Ca5ZnO6 [P-6m2, No. 187] by r²SCAN => hole mass (harmonic mean over directions) 3.552 m_e
ordered Hf0.5Ti0.5GeSi [F222, No. 22], +1.6% biaxial strain in the (010) plane by GGA-PBE => density of states within about 0.2 eV of the Fermi level 0.368 states/eV per atom, energy relative to the unstrained cell 8.677 meV/atom, mean in-plane stress, positive in tension 5.378 GPa
NaLaO2 [R-3m, No. 166] by GGA-PBEsol => density 5.065 g/cm³, mean distance to the nearest neighbour 2.472 Å, lattice constant a 3.645 Å, lattice constant c 16.57 Å, mean distance from the La site to its 6 nearest neighbours 2.422 Å
WAl2 [Cmmm, No. 65] by LAK => density of states within about 0.2 eV of the Fermi level 0.551 states/eV per atom
HfZrO4 [Pmmn] by LDA => longest distance from Hf to its first shell of neighbours 2.312 Å
ordered Hf0.75Zr0.25O2 [P-4m2, No. 115], +1.2% biaxial strain in the (001) plane by GGA-PBE (remark: doubtful) => hole mass (harmonic mean over directions) 1.488 m_e
PdNiGe2 [Pmn21, No. 31], -1.2% biaxial strain in the (001) plane by PET-OMat-S (machine-learned potential) => volume 15.1 Å³ per atom
AlB2-type TiB2 [P6/mmm, No. 191] by AM05 => theoretical band gap 0.00 eV [observed: band gap 0 eV (a metal, no gap)]
MgGeN2 [P3m1], +3% biaxial strain in the (0001) plane, other dimensions held by PET-OMAD-S (machine-learned potential) => lowest optical phonon at the zone centre (negative if imaginary) 166.7 cm⁻¹
CSi2O6 [C2, No. 5] by LDA => mean electron mass 0.55 electron masses
PtCu3Al4 [P4/mmm, No. 123] by GGA-PBEsol => energy of formation -0.38 eV per atom
YSbTe4 [P-6m2] by LDA (remark: doubtful: it includes the strain energy of another functional's geometry) => energy of formation -0.42 eV per atom
RuMoN2 [R-3m] by r²SCAN => density of states within about 0.2 eV of the Fermi level 0.725 states/eV per atom, mean Fermi velocity 4.419 10⁵ m/s
cubic Laves phase ZrNi2 by PET-MAD-S 1.6 (machine-learned potential) => volume 13.8 Å³ per atom [observed: volume 13.78 Å³/atom (diffraction)]
HfSSe [P3m1, No. 156], +1.5% biaxial strain in the (0001) plane by vdW-DF => lowest optical phonon at the zone centre (negative if imaginary) 90.49 cm⁻¹
ordered NiGe0.25Si0.75 [Pm, No. 6] by SevenNet-l3i5 (machine-learned potential) (remark: without LO-TO splitting) => top optical phonon 362 cm⁻¹